First-principles data

Q: What does GGA-PBEsol give for Cu3In2AlO6 in C2/m, No. 12 (+1.5% biaxial strain in the (010) plane)?
A: The mean electron effective mass is 0.50 m_e.

Task: estimate the r²SCAN result for an isolated sheet of Re2SSe3 (on the lattice of W2SSe3).
Answer: density of states within about 0.2 eV of the Fermi level 0.325 states/eV per atom

Q: What does PBE+D3(BJ) give for tetradymite-type Sb2SeTe2 in R-3m (+1.2% uniaxial strain along [0001])?
A: The lattice constant a is 4.175 Å, the lattice constant c is 29.66 Å, the density is 6.429 g/cm³, the mean distance to the nearest neighbour is 2.987 Å, the shortest distance from Se to its first shell of neighbours is 2.996 Å and the longest distance from Se to its first shell of neighbours is 2.996 Å.
Measurements on unstrained Sb2SeTe2 (rhombohedral tetradymite, R-3m) find a = 4.178, c = 29.896 Å (300 K, hexagonal setting, powder XRD).

Task: estimate the r²SCAN result for NbMoRu6 in P4/mmm, No. 123 (+1% biaxial strain in the (001) plane).
Answer: density of states within about 0.2 eV of the Fermi level 1.011 states/eV per atom, energy relative to the unstrained cell 3.699 meV/atom and mean in-plane stress, positive in tension 4.089 GPa

Q: What does DFT-LDA give for P2WO6 in Cmce, No. 64?
A: The formation energy is -2.04 eV/atom.

Q: What does vdW-DF-cx give for CuAlO2 in P4/mmm?
A: The volume is 10.5 Å³/atom.
In experiments on CuAlO2 (R-3m), the volume is 10.04 Å³/atom (diffraction).

Task: estimate the rev-vdW-DF2 result for orthorhombic silicon diselenide in Ibam, No. 72.
Answer: calculated band gap 1.42 eV
When SiSe2 (phase not stated) is measured, the band gap is 2.4 eV.

Task: estimate the PET-OMAD-S+D3(BJ) (machine-learned potential) result for InGaN2 in P3m1, No. 156 (+2.4% uniaxial strain along [0001], other dimensions held).
Answer: lowest optical phonon at the zone centre (negative if imaginary) 101.3 cm⁻¹